DFT results

Crystal	Space group	Case	Method	Remark	Result	experimental value
OVZr₃	Cmcm	opposite spins on successive (001) layers	HSE06 hybrid DFT	-	magnetization M 0.00 μB per atom	-
Hf2Pt2GaBi	P-4m2	-	vdW-DF3-opt1	-	cell volume per atom 20.8 Å3/atom	-
CuInSe₂	C2/m	P2/m ordered phase, 50% dissimilar pairs	HSE06 hybrid DFT	-	DOS near E_F (about ±0.4 eV) 0.309 states/eV per atom	-
Al₂Mn₇O₆	C2/m	-	PBEsol+DMFT	-	long-time d-shell moment in the paramagnet (maximum over sites) 4.654 μB; largest instantaneous d-shell moment m_inst 4.695 μB	-
CaCuGa₂Pd	I-4m2	-	WC	-	calculated VBM–CBM gap 0.00 eV	-
CrGa	P213	-	v2-sregTM	not the ground state; doubtful	DOS near E_F (about ±0.2 eV) 0.995 states/eV per atom	-
CrO₃Y	Pnma	-	HSE06 hybrid DFT	not the ground state	calculated VBM–CBM gap 4.07 eV	-
thortveitite (O₇Sc₂Si₂)	-	-	DFT-LDA	-	calculated direct gap E_g,dir 4.426 eV	-
CuCd2AlTe4	I-42m	-	GAM	without LO-TO splitting	top zone-centre optical mode 264 cm^-1	-
C₆H₂F₄	P2₁/c	pressure: 8 GPa	r2SCAN+D3(BJ)	-	lowest zone-center optical phonon frequency (negative if imaginary) 73.06 cm^-1	-
hexagonal C40 Si₂Ti	-	-	HSE06 hybrid DFT	-	cell volume per atom 13.9 Å3/atom	Si2Ti (Fddd): volume = 14.14 Å³/atom (diffraction)
C₁₄H₁₄N₄O₆	P-1	-	r2SCAN+D3(BJ)	without LO-TO splitting	top zone-centre optical mode 3455 cm^-1	-
CdCu₂GeS₂Se₂	C2	-	DFT (PBEsol)	-	formation energy per atom -0.37 eV per atom	-
Al₂Co₂CuTi	Amm2	-	PET-OMat-S (machine-learned potential)	-	cell volume per atom 12.7 Å3/atom	-
Ba₂FeO₆Ta	P4/mmm	+0.8% equibiaxial strain in (001)	GAM	not the ground state	DOS near E_F (about ±0.2 eV) 0.180 states/eV per atom; electron spin polarization in an energy window around E_F -71.80 %; maximum local spin moment 3.870 μB; strain energy 1.133 meV per atom; mean in-plane stress σ_∥ (positive = tensile) 1.911 GPa	-
Co₅Ni₂Pd	R3m	pressure: 15 GPa	SOGGA	-	magnetization M 1.21 μB per atom	-
BrLiO₂	Cmcm	constrained to the LiO₂Cl lattice	rev-vdW-DF2	-	Hill-averaged shear modulus G_H 19.55 GPa; isotropic Young's modulus in the Voigt–Reuss–Hill (VRH) scheme 51.05 GPa; ν_VRH 0.305; isotropic aggregate V_P 4.430 km s⁻¹; polycrystalline transverse sound velocity 2.345 km s⁻¹	-
Cd₄PbS₃Te₂	I4/mmm	-	MS-PBEl	-	DOS near E_F (about ±0.2 eV) 0.165 states/eV per atom	-
FeMnNi₅Pt	Amm2	+3% uniaxial strain parallel to [100]	BLYP	-	DOS near E_F (about ±0.2 eV) 0.752 states/eV per atom; electron spin polarization in an energy window around E_F -35.26 %; maximum local spin moment 3.318 μB	-
AlCd₃Pd₄	I4/mmm	-	DFT-LDA	-	DOS near E_F (about ±0.2 eV) 0.354 states/eV per atom	-
Hf₄SSe₃	C2	-	DFT (PBEsol)	-	formation energy per atom -1.33 eV per atom	-
CdCu₂GeSe₂Te₂	Fmm2	-1.6% uniaxial strain parallel to [100]	HSE06 hybrid DFT	doubtful	calculated direct gap E_g,dir 0.589 eV	-
C₂MoN₂Nb₃	P3m1	-	PET-OMat-S (machine-learned potential)	-	Hill-averaged shear modulus G_H 150.3 GPa; isotropic Young's modulus in the Voigt–Reuss–Hill (VRH) scheme 387.2 GPa; single-crystal elastic constant C11 512.6 GPa; single-crystal elastic constant C12 203.8 GPa; single-crystal elastic constant C13 190.1 GPa; single-crystal elastic constant C33 544.2 GPa	-
C4H2N2O4	P21/c	at 1.5 GPa	r2SCAN+D3(BJ)	-	largest C–ligand distance in the first coordination shell 1.527 Å; ΔV/V_0 -5.241 %	-
Na₂Se₄SiZn	I-42m	-	DD-r2SCANH	-	calculated direct gap E_g,dir 3.072 eV; median optical transition energy E_med 7.470 eV	-
IrKS₂	P-3m1	-	MACE-MPA-0+D3(BJ) (machine-learned potential)	-	lowest zone-center optical phonon frequency (negative if imaginary) 92.04 cm^-1	-
FeNiSe4	P21/c	-	DFT (PBEsol)	-	lattice parameter along the a axis 5.756 Å; cell parameter along the b axis 5.782 Å; unit-cell parameter c 5.764 Å; crystal density 7.451 g cm⁻³; average nearest-neighbor distance 2.354 Å; cell angle beta (conventional cell) 90.42 degrees	-
Mo₂NbTa	Pmmm	-1% equibiaxial strain in (010)	r2SCAN meta-GGA	-	largest Nb–ligand distance in the first coordination shell 2.794 Å; out-of-plane strain normal to (010) 1.053 %	-
AgBiSr₂	Pm-3m	-	PET-OMat-S (machine-learned potential)	-	formation energy per atom -0.56 eV per atom	-
FeGeIr₂	Fm-3m	-	PBEsol+DMFT	-	calculated VBM–CBM gap 0.00 eV	-
AgAl₆RhW₄	P-3m1	-	DFT-LDA	-	calculated VBM–CBM gap 0.00 eV	-
SnF4	C2/c	-	mBJ	-	calculated VBM–CBM gap 5.54 eV	-